Simulation summary

Formula; Symmetry; Case; experiment; Method; Remark; Result
Pb4Cd2S3Se3; C2/m; +0.75% [010] uniaxial strain; -; HSE06; -; "longest Pb bond length in the first coordination shell 3.127 Å; mean transverse strain ε_trans -0.222 %"
CsRbAuP; P21/m; -; -; PBEsol; -; conduction-band effective mass 0.37 m_0
RuOF; P3m1; -; -; rVV10; -; lowest optical phonon frequency at Γ (imaginary shown as negative) 316.2 1/cm
BaBePH; P3m1; -; -; r2SCAN; -; "calculated density 4.253 g/cc; mean nearest-neighbour distance 1.926 Å; lattice constant a 4.020 Å; unit cell dimension c 4.975 Å; Ba-site bond length averaged over the 3 nearest neighbours 2.451 Å"
PNSe; I212121; -; -; PBEsol; -; conduction-band effective mass 0.63 m_0
Cd2Zn2S3Se; Cmm2; +1.2% [010] uniaxial strain; -; r2SCAN+D3(BJ); -; "average electronic part of the relative permittivity 5.752; n_∞ (orientational average) 2.398"
Co2Pt8ZnCd; I4/mmm; -; -; WC; -; magnetization M 0.45 μB/atom
Ca4Zr3PbO12; Im-3m; -; -; GW (G₀W₀@HSE06); -; calculated minimum direct energy gap 4.882 eV
NiIn2; P4/mmm; -; -; r2SCAN+rVV10; -; "DOS within ~0.2 eV of E_F 0.502 states/eV per atom; mean Fermi velocity ⟨v_F⟩ 7.525 10⁵ m/s"
Cd2GaPN4; Pmn21; same cell size and shape as Cd2InPN4; -; PET-OMat-S (machine-learned potential); without LO-TO splitting; highest phonon wavenumber at q = 0 (without LO–TO splitting) 804 1/cm
MgZnCdHgSe4; I-4; -; -; PBEsol; doubtful; static relative permittivity 12.2
HgP2; P63/mmc; pressurized to 2 GPa; -; HSE06+D3(BJ); -; DOS within ~0.2 eV of E_F 0.041 states/eV per atom
scheelite-type strontium molybdate; I41/a; biaxial ε_∥ = +1.5%, (100) plane; unstrained SrMoO4 (I41/a): highest zone-centre phonon 887 cm⁻¹ (powder, Raman); PBEsol; without LO-TO splitting; highest phonon wavenumber at q = 0 (without LO–TO splitting) 885 1/cm
Cd3ZnTe3S; Pmm2; -; -; HSE06; -; lowest optical phonon frequency at Γ (imaginary shown as negative) 34.35 1/cm
In3BP3Sb; Amm2; -; -; AK13; -; hole effective mass (harmonic mean over directions) 0.174 m_0
SrAcAlO4; I4mm; -; -; r2SCAN+D4; -; "average electronic part of the relative permittivity 3.874; n_∞ (orientational average) 1.968; n_e − n_o 0.000"
Pb3CdSSe3; Imm2; biaxial ε_∥ = -1%, (001) plane; -; HSE06; -; calculated minimum direct energy gap 1.563 eV
Ba2Lu2O5; P4/mmm; biaxial ε_∥ = +1.5%, (001) plane; -; mTASK; -; calculated minimum direct energy gap 4.290 eV
Ga5N3As2; R3m; biaxial ε_∥ = -2%, (10-10) plane; -; CHGNet 0.3.0 (machine-learned potential); -; "energy relative to the unstrained structure 3.946 meV atom⁻¹; mean in-plane stress (negative in compression) -1.878 GPa"
SnGe2STe2; P3m1; -; -; PBEsol; -; "hole effective mass (harmonic mean over directions) 0.113 m_0; isotropic shear modulus μ (Hill approximation) 29.75 GPa; polycrystalline Young's modulus (Hill) 72.98 GPa; c11 99.05 GPa; c12 24.46 GPa"
BeMgSn2As4; I-42m; -; -; PBEsol; -; heat of formation -0.20 eV per atom
gallium germanium telluride (GaGeTe); C2/m; -; -; PBE0-1/3; -; calculated minimum direct energy gap 1.816 eV
NbCoPd; Imm2; -; -; r2SCAN; -; lowest optical phonon frequency at Γ (imaginary shown as negative) 145.1 1/cm
SrZn2F6; C2/m; -; -; HSE06; -; calculated bandgap energy 6.93 eV